Computed values

Within DFT-r2SCAN, orthorhombic PdK2Br3Cl (Amm2) is found to have a volume per atom of 32.6 Å3/atom. hcp Co (at 15 GPa) was studied in DFT-PBEsol, where its volume per atom equals 9.8 Å3/atom. In the lab, Co (P63/mmc) at ambient pressure shows a volume of 11.08 Å³/atom (diffraction).